{"formula": "Co1 Ta1 Zn2", "sg": "Fm-3m", "xc": "DFT (r2SCAN)", "enthalpy of formation [eV atom⁻¹]": 0.19}
{"formula": "Ag4SO4", "sg": "I-42m", "xc": "DFT (r2SCAN)", "enthalpy of formation [eV atom⁻¹]": -0.72}
{"formula": "In2TeS4", "sg": "I4/m", "xc": "HSE06+D3", "enthalpy of formation [eV atom⁻¹]": -0.46}
{"formula": "antiperovskite Ni3ZnC", "xc": "DFT (r2SCAN)", "enthalpy of formation [eV atom⁻¹]": -0.05}
{"formula": "Rb2 Se4 Sn1 Zn1", "sg": "I-42m", "xc": "DFT (r2SCAN)", "enthalpy of formation [eV atom⁻¹]": -1.00}
{"formula": "huanzalaite (magnesium tungstate)", "xc": "r²SCANh", "enthalpy of formation [eV atom⁻¹]": -2.64, "lab value": "formation enthalpy = -1517 kJ/mol (298 K, Kubaschewski's thermochemical tables)"}
{"formula": "Ga2 In1 Sb3", "sg": "Cc", "xc": "r²SCAN+rVV10", "enthalpy of formation [eV atom⁻¹]": -0.20}
{"formula": "Al1 Hf1 Te3", "sg": "R-3", "xc": "HSE06+D3", "enthalpy of formation [eV atom⁻¹]": -0.65}
{"formula": "LiGaSi2SeS", "sg": "P-3m1", "xc": "r²SCAN+rVV10", "enthalpy of formation [eV atom⁻¹]": -0.67}
{"formula": "Ba1 Hg5", "sg": "P6/mmm", "xc": "DFT (PBEsol)", "enthalpy of formation [eV atom⁻¹]": -0.36}
{"formula": "ordered Ge0.5Si0.5P", "sg": "R3m", "xc": "DFT (r2SCAN)", "enthalpy of formation [eV atom⁻¹]": -0.09}
{"formula": "CsCu2VTe4", "sg": "C2", "xc": "r²SCAN+rVV10", "enthalpy of formation [eV atom⁻¹]": -0.54}